DFT-PBEsol predicts that GeSi₂ (space group P3̄m1) ((0001) in-plane biaxial strain of +3.6%) has an out-of-plane strain normal to (0001) of -1.364 %.

DFT-PBE predicts that TaNbCN (space group P6̄) has a volume per atom of 12 Å³ per atom.

DFT-PBEsol predicts that WMo (space group R-3m) (at 6 GPa) has a calculated electronic band gap of 0.0 eV.

MS2 gives phenacite-type germanium nitride a calculated electronic band gap of 2.4 eV.

DFT-PBEsol predicts that Lu₂RuCoC₂ (space group Pmmm) has a density of states within about 0.2 eV of the Fermi energy of 0.509 states/eV per atom.

DFT-PBEsol predicts that ordered Ta₀.₄Nb₀.₆C (space group Immm) (remark: doubtful) has a density of states within about 0.2 eV of the Fermi energy of 0.334 states/eV per atom.

SCAN gives TaVN2 (space group P4/mmm) (remark: doubtful: it includes the strain energy of another functional's geometry) a formation energy from the elements of -1.1 eV atom⁻¹.

mBJ predicts that anatase TiO2 (space group I41/amd) (-1.5% biaxial strain in the (100) plane) has an electron effective mass m* of 0.82 m0. Experimentally, unstrained TiO2 (anatase, I41/amd) has an electron mass of 1 m_e (single crystal).

PET-MAD-S 1.6 (machine-learned potential) predicts that MoRu9 (space group P-6m2) has a volume per atom of 14 Å³ per atom.

WC gives CrHfCN (space group Cm) (remark: doubtful: it includes the strain energy of another functional's geometry) a formation energy from the elements of -0.8 eV atom⁻¹.

DFT-PBE predicts that ordered In₀.₅Al₀.₅As₀.₈₇₅Sb₀.₁₂₅ (space group Pm) has a shortest In nearest-neighbour distance of 2.642 angstrom and a longest In bond length in the first coordination shell of 2.813 angstrom.

MACE-MPA-0 (machine-learned potential) gives Li₂CoTiO₄ (space group P1̄) a Hill-averaged shear modulus G_H of 66.36 GPa, a Hill Young's modulus E_H of 169.3 GPa, a maximum zone-centre vibrational frequency of the computational cell of 625.7 cm-1 and a relative energy E_rel (reference: C2/m ordering) of -1.421 meV/atom.

TPSS gives NaLaZr₂O₆ (space group Imm2) a calculated min. direct gap of 3.952 eV.

DFT-PBE predicts that LaB₂ (space group I4/mmm) (remark: without LO-TO splitting) has a highest-frequency Γ mode without LO–TO splitting of 1086 cm-1.

HSE06@PBE gives defect chalcopyrite zinc gallium selenide (space group I4̄) a calculated electronic band gap of 2.4 eV. In experiments on it, the band gap is 2.2 eV (defect chalcopyrite, 298 K, approximate).

DFT-PBEsol predicts that NaAs₂ (space group Fd3̄m) has a K_0 of 56 GPa.

DFT (LDA) predicts that a 2D slab of Cd₂ZnCl₆ (strained +2.4% along both in-plane axes) (remark: without LO-TO splitting) has a highest-frequency Γ mode without LO–TO splitting of 242 cm-1.

optB88-vdW predicts that hexagonal Ni₂In (space group P6₃/mmc) (remark: doubtful: it includes the strain energy of another functional's geometry) has a formation energy from the elements of 0.0 eV atom⁻¹.

DFT-PBEsol gives τ-manganese aluminum a volume per atom of 13 Å³ per atom.

DFT-PBE gives Sr4ScNbO8 (space group C2/m) (+0.5% uniaxial strain along [010]) a volume per atom of 15 Å³ per atom.

PBE+D3(BJ) predicts that 2H-niobium disulfide (space group P6₃/mmc) has a lowest Γ-point phonon frequency excluding acoustic modes (imaginary reported as negative) of 20.37 cm-1.

SevenNet-l3i5 (machine-learned potential) predicts that Bi₄PO₄I (space group C2/m) has a K_0 of 47 GPa.

PET-OMAD-S (machine-learned potential) gives LiSb₂ (space group Pa3̄) a volume per atom of 23 Å³ per atom.

DFT-PBE predicts that tantalum carbide (space group F4̄3m) has a volume per atom of 14 Å³ per atom. Measurements on TaC (Fm-3m) find a volume of 11.04 Å³/atom (diffraction).

DFT-PBE predicts that Mg₃Cd₃SeTe₅ (space group P3m1) ([112̄0]–[11̄00] shear strain: +1.5%) has an electron effective mass m* of 0.12 m0.

DFT-PBEsol predicts that Al₂Nb (space group P6/mmm) has a density of states within about 0.2 eV of the Fermi energy of 0.596 states/eV per atom and a mean magnitude of the group velocity on the Fermi surface of 4.363 10⁵ m/s.

PW91 gives FeCo (space group R3̄m) a magnetic moment per atom of 2.0 Bohr magnetons per atom. In the lab, FeCo (ordered CsCl type, Pm-3m) shows a saturation moment per atom of 2.5 μB (298 K, atomically ordered, approximate value).

DFT-PBEsol gives Ba₂FeWO₆ (space group Fm3̄m) ((001) in-plane biaxial strain of +1%) a volume per atom of 13 Å³ per atom. As measured, unstrained Ba2FeWO6 (Fm-3m) has a volume of 13.46 Å³/atom (diffraction).

PET-OMat-S (machine-learned potential) predicts that Zr₃Al₃C₅ (space group P6₃/mmc) ((101̄0) in-plane biaxial strain of -4.5%) has a volume per atom of 11 Å³ per atom.

DFT (LDA) gives ordered AlAs₀.₅Sb₀.₅ (space group P4̄m2) (remark: doubtful) a static dielectric constant of 13.

DFT-HSE06 predicts that In₃P₂As (space group I4̄m2) (+1.6% biaxial strain parallel to (100), zero out-of-plane strain) has a calculated electronic band gap of 0.8 eV.

revPBE predicts that Cr₂VWMn₄ (space group R3̄m) ((0001) in-plane biaxial strain of +0.75%) has a density of states within about 0.2 eV of the Fermi energy of 1.315 states/eV per atom.